First-principles data

HgCuZr4(1 0 1) slab (P4/mmm, no. 123), 6.2 Å thin film by vdW-DF-cx (remark: doubtful: it includes the strain energy of another functional's geometry) → surface energy σ 2.26 J/m2
Pd2Ni3 (C2/m), (001) surface, 16.4 Å film by PBEsol → vacuum work function 4.63 eV
Mo2S2SeTe (Pm, no. 6), two-dimensional structure, 2-layer-thick film by PBE+D3(BJ) → calculated minimum direct energy gap 0.946 eV
V4Fe4BiSb3 (P-43m) by PBEsol → isotropic aggregate VS 2.503 km s⁻¹, elastic Debye temperature θD 333.6 K
MnP-type IrSi(1 0 0) slab, 5.6 Å thin film by PET-MAD-S 1.6 (machine-learned potential) → surface energy σ 2.68 J/m2
AlGaP2(11-20) slab (R3m, no. 160), 3.9 Å thin film by RPBE → valence band maximum below the vacuum level 5.76 eV
Mo2W2Se5Te3 (Cm, no. 8), neutral point defect W_i, 24-atom cell, μi = μi(pure element) by SCAN (remark: doubtful: it includes the strain energy of another functional's geometry) → ΔEf 4.96 eV
hexagonal GeO2(0001) slab, 7.6 Å thin film by MACE-MPA-0+D3(BJ) (machine-learned potential) → surface energy σ 1.11 J/m2
potarite (PdHg) (P4/mmm), Ga substituting for Hg, 1 in 16 by r2SCAN → density of states within about 0.4 eV of the Fermi energy 0.317 states/eV per atom
YLaO3(11-20) slab (P3m1, no. 156), 5.7 Å thin film by HSE06@PBE → valence band maximum below the vacuum level 5.03 eV
CuPt-type AlInP2(11-20) slab, 8.0 Å thin film by PBEsol → electron affinity 4.17 eV
Td-IrTaTe4, two-dimensional structure, 2-layer-thick film by PET-OMat-S+D3(BJ) (machine-learned potential) → cleaving energy 0.60 J/m2
PtRh(1 0 1) slab (P4/mmm, no. 123), 6.8 Å thin film by LDA → density of states within about 0.2 eV of the Fermi energy 2.230 states/eV per atom
Mo(1 1 0) slab (Im-3m, no. 229), 8.9 Å thin film by PBEsol → vacuum work function 4.73 eV; vs measured: work function = 4.95 eV ((110) face)
TaZrC2 (P-3m1, no. 164), point defect Hf_Zr (site 2 of 2), sublattice concentration 1/9 by PET-OMat-S (machine-learned potential) → substitution energy -0.21 eV
AgLi(10-10) slab (R-3m, no. 166), 5.1 Å thin film by PBE → surface energy σ 0.68 J/m2
CdKCl3 (Pnma, no. 62) by PET-OMAD-S (machine-learned potential) → average volume per atom 25.3 Å³ per atom
GaAlAs2 (P3m1), (11-20) surface, 10.0 Å film by PET-OMat-S (machine-learned potential) → surface energy σ 0.56 J/m2
Li2GeTeO6 (R3, no. 146) by PBEsol → crystal density 4.919 g/cc, mean nearest-neighbour distance 1.934 Å, unit-cell edge length a 5.029 Å, unit-cell edge length c 14.34 Å, mean bond length at the Li site for 6-fold coordination 2.201 Å; vs measured: a = 5.008, c = 14.342 Å (diffraction)
Al2NP (R3m), neutral Li interstitial, under +0.75% of biaxial strain in the (0001) plane (on the ordered crystal's own axes), 28-atom cell by PBE → largest host-atom relaxation distance 0.133 Å
MnMgGe(1 0 0) slab (P4/nmm, no. 129), 7.8 Å thin film by PBE → vacuum work function 4.19 eV
GaInSe2 (P3m1, no. 156) by PBE+D3(BJ) → unit-cell edge length a 3.896 Å, unit-cell edge length c 16.29 Å, crystal density 5.312 g/cc, mean nearest-neighbour distance 2.571 Å, mean spacing of neighbouring layers 8.143 Å
Al2PAs(11-20) slab (R3m, no. 160), 13.8 Å thin film by PBEsol → valence band maximum below the vacuum level 5.49 eV
Hf3TiC3N (R3m, no. 160), neutral point defect V_Hf (site 1 of 3), 32-atom supercell by PBE → density of states within about 0.4 eV of the Fermi energy 0.242 states/eV per atom
ZrTiSrBaO6 (F-43m, no. 216), point defect N_O, dopant: N, 16.7% by PBEsol → total spin moment per cell 1 Bohr magnetons
Hf3CN2 (P2/m, no. 10), point defect S_N (site 2 of 3), sublattice concentration 1/8 by r2SCAN → unit-cell edge length a 5.639 Å, b-axis lattice constant 3.264 Å, unit-cell edge length c 7.987 Å, ⟨dNN⟩ (dopant site, 6-fold coordination) 2.456 Å, relative change in mean atomic volume 3.791 %
Ru2Ti (I4_1/amd, no. 141) by PBEsol → density of states within about 0.4 eV of the Fermi energy 1.086 states/eV per atom
GeBiInTe4 (R3m, no. 160), two-dimensional structure, layer number N = 1 by optB88-vdW (remark: doubtful) → electron affinity 5.43 eV
Sb2S3 (R-3m, no. 166), neutral point defect S_Sb, +1.5% biaxial strain in the (0001) plane, 35-atom supercell by PBE+D3(BJ) → calculated largest gap near EF 0.466 eV, calculated gap between the highest occupied and lowest unoccupied levels 0.000 eV; vs measured: undoped Sb2S3 (Pnma): band gap = 1.78 eV (298 K, direct)
Se3S5 (Cm) by rev-vdW-DF2 → formation enthalpy 0.13 eV per atom
ReAgO4 (I4_1/a, no. 88) by r2SCAN → average volume per atom 13.9 Å³ per atom; vs measured: volume = 14.18 Å³/atom (297 K, diffraction)
B3 AlSb(1 1 0) slab, 13.2 Å thin film by LDA → electron affinity 4.35 eV; vs measured: electron affinity = 3.6 eV ((110) face, photoelectric threshold minus the band gap)